Calculated properties

Calculations on trigonal SnGeSi2O8 [#150] (ordered P321 structure with 100% unlike-atom pairs) with MACE-MPA-0 (machine-learned potential) yield a volume of 18.8 Å^3/atom.

Calculations on tetragonal TiMoIr3Co3 [#115] (+2% isotropic strain within the (001) plane) with DFT (PBEsol) yield a volume of 13.0 Å^3/atom.

With SevenNet-l3i5 (machine-learned potential), we obtain for InAlSb2 [Pmn21] (+0.75% biaxial strain in the (100) plane) a lowest Γ-point phonon frequency excluding acoustic modes (imaginary reported as negative) of 30.81 1/cm.

Calculations on rhombohedral Tl3AsSe3 [#160] (-2% isotropic strain within the (10-10) plane) with WC yield a direction-averaged hole mass m_h (harmonic mean) of 0.450 mₑ, an E(ε) − E(0) of 2.782 meV atom⁻¹ and an average of the two in-plane principal stresses (tension taken as positive) of -0.846 GPa.

Calculations on orthorhombic HfZr3Se8 [#47] with DFT (PBE) yield a ρ_calc of 6.347 g/cm³, a mean nearest-neighbour distance of 2.789 Å, a unit-cell edge length a of 4.938 Å, a cell parameter along the b axis of 6.653 Å, a lattice parameter c of 8.631 Å and a Se-site bond length averaged over the 4 nearest neighbours of 2.855 Å.

Calculations on monoclinic MnPTe3 [#12] (-3% isotropic strain within the (001) plane) with rev-vdW-DF2 yield a longest P bond length in the first coordination shell of 2.186 Å and a (001) out-of-plane strain of 3.138 %.

With r2SCAN meta-GGA, we obtain for orthorhombic Nb2CuAl [#47] (+1% isotropic strain within the (001) plane) a longest Cu bond length in the first coordination shell of 2.863 Å and a (001) out-of-plane strain of -0.895 %.

Calculations on In2ScAlO6 [P4/mmm] (on the lattice of La2ScAlO6) with DFT (PBE) yield a D(E) averaged from about 0.2 eV below to about 0.2 eV above E_F of 0.373 states/eV per atom.

Experimentally, unstrained Ni3Sn4 (C2/m) has a volume of 17.86 Å³/atom (diffraction). With SevenNet-0 (machine-learned potential), we obtain for monoclinic Ni3Sn4 [#12] (+1.5% isotropic strain within the (001) plane) a volume of 18.5 Å^3/atom.

Measurements on Na3PSe4 (I-43m) find a = 7.309 Å (powder). With DFT (PBE), we obtain for c-Na3PSe4 a ρ_calc of 3.429 g/cm³, a mean nearest-neighbour distance of 2.534 Å, a unit-cell edge length a of 7.385 Å and a P-site bond length averaged over the 4 nearest neighbours of 2.244 Å.

Calculations on monoclinic TiPtS4 [#12] (under an applied pressure of 3 GPa) with PBE+D3(BJ) yield a volume of 17.8 Å^3/atom.

Calculations on rhombohedral Sn2Si3Ge5 [#160] with DFT (PBE) yield a heat of formation of 0.09 eV atom⁻¹.